Computed values

Al1 C1 Hf1 in No. 147
functional: DFT (r2SCAN)
mass per unit volume: 8.45 g/cm3
energy above the lowest-energy combination of other phases: 55 meV atom⁻¹
E_coh per atom: 6.54 eV/atom
D(EF): 0.12 per eV per atom

As1 Nb1 S5 in No. 2
functional: r²SCAN+rVV10
V/N: 21.7 Å3/atom

Ag4 Al1 Fe2 In1 O8 in No. 12
functional: DFT (r2SCAN)
site magnetic moment (max.): 3.89 μ_B
net magnetization: 0.00 T
E(lowest non-FM order) − E(FM): -38 meV per magnetic atom

CaY2Po4 in C2/m
functional: r²SCAN+rVV10, harmonic
r2SCAN wavenumber of the lowest Γ-point optical phonon (negative when imaginary): 48 cm-1
largest vibrational wavenumber at the Brillouin-zone centre (r2SCAN, LO shift omitted): 191 cm-1
minimum r2SCAN phonon frequency at cell-doubling zone-boundary points (negative if imaginary): 24 cm-1
frequency of the most unstable phonon mode from r2SCAN (negative, or 0 if all modes are stable): 0 cm-1
maximum phonon energy ħω_max (r²SCAN): 198 cm-1
⟨ωph⟩ (r2SCAN): 99 cm-1

Co2 Hf2 Pd13 Ti3 in No. 123
functional: DFT (r2SCAN)
mass per unit volume: 11.22 g/cm3
energy above the lowest-energy combination of other phases: 44 meV atom⁻¹
E_coh per atom: 5.12 eV/atom
D(EF): 0.24 per eV per atom

Pt2 Te5 Y2 in No. 12
functional: r²SCAN+rVV10
formation energy per atom: -1.03 eV/atom

Ni1 O6 Y3 in No. 10
functional: r²SCAN+U
V/N: 13.5 Å3/atom

Ba3 K2 Nb2 O13 Re2 in No. 63, transition: Néel
functional: r²SCAN fit to orders
mean-field T_N from exchange constants fitted to magnetic orderings: 457 K
Curie-Weiss temperature from energy mapping: -1173 K
magnon bandwidth from energy mapping: 154 meV
spin-wave speed c from a spin model fitted to the energies of magnetic orderings: 93.7 km/s

Co4 Si3 in No. 63
functional: DFT (r2SCAN)
site magnetic moment (max.): 1.16 μ_B
net magnetization: 0.09 T
abs(P(EF)): 10 %

B1 Co1 O6 W1 in No. 147
functional: r²SCAN+U
mass per unit volume: 6.35 g/cm3
energy above the lowest-energy combination of other phases: 98 meV atom⁻¹

Co18 H24 Nd13 in No. 123
functional: DFT (r2SCAN)
remark: 4f levels left out
calculated band gap: 0.00 eV

Co3 Pt4 Sb1 in No. 139
functional: DFT (r2SCAN)
site magnetic moment (max.): 2.26 μ_B
net magnetization: 0.00 T
abs(P(EF)): 0.00 %
E(lowest non-FM order) − E(FM): -25 meV per magnetic atom

MgNiFeSnSe4 in Pc
functional: r²SCAN+rVV10
formation energy per atom: -0.56 eV/atom

Au4 O10 Pb2 in No. 12
functional: r²SCAN+rVV10
V/N: 17.5 Å3/atom

Sb5B24O2N22Br6F in P1, (001) surface
functional: r²SCAN+rVV10
specific surface energy: 0.11 J m-2

orthorhombic molybdic oxide
functional: r²SCAN+rVV10
V/N: 12.4 Å3/atom
measured: volume 12.69 Å³/atom (diffraction)

As5 Rh3 W1 in No. 4
functional: r²SCAN+rVV10
net spin moment: 0.00 μB per atom

Fe1 Na1 O14 Os3 Y3 in No. 166
functional: r²SCAN+U
V/N: 12.0 Å3/atom

Se5 Si1 V2 in No. 2
functional: r²SCAN+rVV10
V/N: 21.2 Å3/atom

Mo1 O3 Y1 in No. 62, (100) facet
functional: r²SCAN+U
specific surface energy: 1.65 J m-2

Fe3 Mo1 Sc2 in No. 166
functional: DFT (r2SCAN)
shear modulus μ: 60 GPa
modulus of elasticity: 155 GPa

In1 Mn2 O6 W1 in No. 1
functional: r²SCAN+U
K0: 174 GPa

Fe4 Mn1 N5 in No. 119
functional: DFT (r2SCAN)
site magnetic moment (max.): 3.17 μ_B
net magnetization: 0.00 T
abs(P(EF)): 0.00 %
E(lowest non-FM order) − E(FM): -243 meV per magnetic atom

perovskite lanthanum rhodium oxide
functional: hybrid DFT (HSE06)
calculated band gap: 2.15 eV
measured: band gap 1.35 eV

Fe1 Ta2 Te6 in No. 12
functional: r²SCAN+rVV10
formation energy per atom: -0.19 eV/atom

Br3 Rb1 Sr1 in No. 62
functional: hybrid DFT (HSE06)
calculated minimum direct band gap: 5.73 eV

H4 Pd1 Sc3 in No. 123
functional: DFT (r2SCAN)
mass per unit volume: 4.55 g/cm3
energy above the lowest-energy combination of other phases: 14 meV atom⁻¹
E_coh per atom: 3.97 eV/atom
D(EF): 0.34 per eV per atom

CsNaPdTe2 in Cmc21
functional: r²SCAN+rVV10
formation energy per atom: -0.82 eV/atom

FeCo in P63/mmc
functional: DFT (r2SCAN)
K0: 189 GPa
measured: FeCo (Pm-3m): bulk modulus 188 GPa (300 K)

Fr2Te in Fm-3m
functional: r²SCAN+rVV10
shear modulus μ: 4 GPa
modulus of elasticity: 10 GPa

Fe1 H1 Rh2 in No. 71
functional: DFT (r2SCAN)
mass per unit volume: 10.21 g/cm3
energy above the lowest-energy combination of other phases: 134 meV atom⁻¹
E_coh per atom: 4.47 eV/atom
D(EF): 0.86 per eV per atom

Cl9 Cs3 Eu2 in No. 164
functional: r²SCAN+rVV10
formation energy per atom: -2.38 eV/atom